DFT results

When MoSe2 (P63/mmc) is measured, the electronic permittivity is 17.1 (2H, in the basal plane, infrared reflectivity), the refractive index is 4.22 and the size of the birefringence is 1.44 (layered, uniaxial, at 1550 nm, optically negative, spectroscopic ellipsometry). HSE06 hybrid DFT gives 2H-MoSe2 a high-frequency dielectric constant of 12.6, an index of refraction (n) of 3.54, a refractive index anisotropy (Δn) of 1.415, a reflectance in the transparent region below the gap of 0.313 and an electronic polarizability α_e of 11.7 Å³ per formula unit. Measurements on O3 Sr1 Ti1 (Pm-3m) find a refractive index of 2.49 (average index, visible). Measurements on O3 Sr1 Ti1 (perovskite, Pm-3m) find an electronic permittivity of 5.2. Measurements on O3 Sr1 Ti1 (phase not stated) find a size of the birefringence of 0.001 (single crystal, 99% 18O-substituted, ferroelectric, approximate low-temperature maximum, zero field, rotating analyzer). r2SCAN meta-GGA predicts that O3 Sr1 Ti1 [P21/m, no. 11] has a high-frequency dielectric constant of 3.35, a lattice contribution to the static dielectric constant of 6.54, an index of refraction (n) of 1.83, a refractive index anisotropy (Δn) of 0.068, a reflectance in the transparent region below the gap of 0.086 and an electronic polarizability α_e of 8.57 Å³ per formula unit. r2SCAN meta-GGA gives Ca1 F6 Mg1 Zn1 [P-31c, no. 163] a high-frequency dielectric constant of 2.10, a lattice contribution to the static dielectric constant of 4.30, an index of refraction (n) of 1.45, a refractive index anisotropy (Δn) of 0.016, a reflectance in the transparent region below the gap of 0.034 and an electronic polarizability α_e of 7.33 Å³ per formula unit. HSE06 hybrid DFT gives Mg1 O6 Pt1 Sr3 [R-3c, no. 167] a high-frequency dielectric constant of 3.94, an index of refraction (n) of 1.99, a refractive index anisotropy (Δn) of 0.054, a reflectance in the transparent region below the gap of 0.109 and an electronic polarizability α_e of 17.6 Å³ per formula unit. r2SCAN meta-GGA gives Li1 O3 Sb1 [Pnna, no. 52] a high-frequency dielectric constant of 3.55, a lattice contribution to the static dielectric constant of 8.55, an index of refraction (n) of 1.88, a refractive index anisotropy (Δn) of 0.129, a reflectance in the transparent region below the gap of 0.094 and an electronic polarizability α_e of 5.94 Å³ per formula unit. r2SCAN+U and HSE06 predicts that K2 Mn1 O11 U3 [R-3c, no. 167] has a high-frequency dielectric constant of 4.28, a lattice contribution to the static dielectric constant of 15.7, an index of refraction (n) of 2.07, a refractive index anisotropy (Δn) of 0.160, a reflectance in the transparent region below the gap of 0.121 and an electronic polarizability α_e of 31.1 Å³ per formula unit. Measurements on ZnS (ZnS type) find an electronic permittivity of 5.07. Measurements on ZnS (phase not stated) find a refractive index of 2.4 (Ag-activated). Measurements on ZnS (wurtzite, P63mc) find a size of the birefringence of 0.02. r2SCAN meta-GGA gives 15R-ZnS a high-frequency dielectric constant of 5.40, a lattice contribution to the static dielectric constant of 3.04, an index of refraction (n) of 2.32, a refractive index anisotropy (Δn) of 0.019, a reflectance in the transparent region below the gap of 0.159 and an electronic polarizability α_e of 5.56 Å³ per formula unit. r2SCAN and HSE06 predicts that Cu2 Mg1 O8 P2 [P1, no. 1] has a high-frequency dielectric constant of 3.04, a lattice contribution to the static dielectric constant of 4.34, an index of refraction (n) of 1.74, a refractive index anisotropy (Δn) of 0.109, a reflectance in the transparent region below the gap of 0.074 and an electronic polarizability α_e of 13.8 Å³ per formula unit. When F1 Tl1 (Pbcm) is measured, the refractive index is 2.055 (at 589 nm). HSE06 hybrid DFT gives F1 Tl1 [P4/nmm, no. 129] a high-frequency dielectric constant of 4.32, an index of refraction (n) of 2.08, a refractive index anisotropy (Δn) of 0.035, a reflectance in the transparent region below the gap of 0.123 and an electronic polarizability α_e of 5.10 Å³ per formula unit. HSE06 hybrid DFT gives Au1 Ca1 F5 [P-1, no. 2] a high-frequency dielectric constant of 2.17, an index of refraction (n) of 1.47, a refractive index anisotropy (Δn) of 0.164, a reflectance in the transparent region below the gap of 0.037 and an electronic polarizability α_e of 7.96 Å³ per formula unit. r2SCAN meta-GGA predicts that Pr3Si2O8Cl [C2/c] has a high-frequency dielectric constant of 3.52, a lattice contribution to the static dielectric constant of 8.55, an index of refraction (n) of 1.88, a refractive index anisotropy (Δn) of 0.038, a reflectance in the transparent region below the gap of 0.093 and an electronic polarizability α_e of 22.0 Å³ per formula unit. HSE06 hybrid DFT gives Cr1 O6 Pt1 Y1 [P-31c, no. 163] a high-frequency dielectric constant of 11.1, an index of refraction (n) of 3.33, a refractive index anisotropy (Δn) of 1.203, a reflectance in the transparent region below the gap of 0.290 and an electronic polarizability α_e of 19.7 Å³ per formula unit. HSE06 hybrid DFT predicts that Ca2N2Se [P-1] has a high-frequency dielectric constant of 5.47, an index of refraction (n) of 2.34, a refractive index anisotropy (Δn) of 0.387, a reflectance in the transparent region below the gap of 0.161 and an electronic polarizability α_e of 13.2 Å³ per formula unit. r2SCAN+rVV10 and PBEsol+U predicts that Br6 Li2 Pd1 Tl1 [P-1, no. 2] has a high-frequency dielectric constant of 8.30, a lattice contribution to the static dielectric constant of 5.14, an index of refraction (n) of 2.88, a refractive index anisotropy (Δn) of 0.797, a reflectance in the transparent region below the gap of 0.235 and an electronic polarizability α_e of 48.0 Å³ per formula unit. HSE06 hybrid DFT gives SnCO3 [Pnma] a high-frequency dielectric constant of 3.62, an index of refraction (n) of 1.90, a refractive index anisotropy (Δn) of 0.306, a reflectance in the transparent region below the gap of 0.097 and an electronic polarizability α_e of 7.60 Å³ per formula unit. HSE06 hybrid DFT gives Ba2 Ca1 S4 Sr1 [P2/m, no. 10] a high-frequency dielectric constant of 4.37, an index of refraction (n) of 2.09, a refractive index anisotropy (Δn) of 0.009, a reflectance in the transparent region below the gap of 0.125 and an electronic polarizability α_e of 29.0 Å³ per formula unit.